Computed values

We ran r2SCAN+SOC on HfO2 [I4/m, #87] and found that its atomic volume is 14.2 A^3/atom. When HfO2 (P21/c) is measured, the volume is 11.53 Å³/atom (diffraction).
We ran DFT (PBE) on Cs2PbSnI6 [P4/m, #83] and found that its calculated E_gap is 0.74 eV. When CsPb0.5Sn0.5I3 (alloy, Pnma) is measured, the band gap is 1.34 eV (film, optical absorption).
We ran HSE03 on MgSnN2 [P3m1, #156] (-2% equibiaxial strain in (0001)) and found that its calculated E_gap is 0.58 eV. As measured, unstrained MgSnN2 (alloy, Fm-3m) has a band gap of 2.3 eV.
When RhCuAl4 [P4/mmm, #123] (at a pressure of 10 GPa) is calculated with DFT (PBEsol), the atomic volume is 15.2 A^3/atom.
When ordered Ga0.75Al0.25P0.75As0.25 [Cm, #8] (+1% equibiaxial strain in (001)) is calculated with DFT (PBE), the harmonic average of the effective mass of holes over crystal directions is 0.199 m0, the energy difference ΔE with respect to the unstrained lattice is 1.779 meV/atom and the average in-plane stress (tensile positive) is 1.404 GPa.
When VN [Fm-3m, #225] (at a pressure of 9 GPa) is calculated with AM05, the density of states at the Fermi level is 0.812 states/eV per atom and the average vF is 4.729 10⁵ m/s.
When NbW2MoSi8 [P2/m] (-0.5% biaxial strain in the (010) plane) is calculated with DFT-LDA, the DOS near EF (about ±0.4 eV) is 0.211 states/eV per atom, the energy difference ΔE with respect to the unstrained lattice is 0.974 meV/atom and the average in-plane stress (tensile positive) is -2.281 GPa.
We ran r2SCAN meta-GGA on Sc5InN6 [Cmmm] (+2% biaxial strain in the (100) plane, other dimensions held) and found that its mean nearest-neighbour (NN) spacing is 2.256 angstrom, its minimum distance from In to its nearest neighbors is 2.268 angstrom and its maximum distance from In to its first-shell neighbors is 2.391 angstrom.
When Na3Li3NiO4 [P63mc, #186] is calculated with PBE+U, the a-axis length is 7.523 angstrom and the unit-cell edge length c is 5.345 angstrom.
When In2Si2O7 [C2/m, #12] is calculated with mBJ (remark: doubtful), the harmonic average of the effective mass of holes over crystal directions is 2.916 m0.
We ran DFT (PBEsol) on Ni4AuCuSn2 [R-3m, #166] (under biaxial strain of +4.5% in the (0001) plane, other dimensions fixed) and found that its calculated E_gap is 0.00 eV.
We ran CHGNet 0.3.0 (machine-learned potential) on fcc Ru and found that its Hill shear modulus is 43.86 GPa, its E_Hill is 125.1 GPa, its c11 is 303.6 GPa, its c12 is 273.8 GPa, its c44 is 86.95 GPa and its isotropic Poisson ratio (VRH) is 0.426. When Ru (P63/mmc) is measured, the shear modulus is 168.6 GPa and the Young's modulus is 411.88 GPa. When Ru (hcp, P63/mmc) is measured, the Poisson's ratio is 0.25.